First-principles data

1. antiperovskite Ca3SnO (Pm-3m): r2SCAN average volume per atom 22.4 Å³ per atom; vs expt.: volume = 22.59 Å³/atom (diffraction)
2. tetragonal AgIn₂PS₂ (#119): PET-MAD-S 1.6 (machine-learned potential) average volume per atom 25.0 Å³ per atom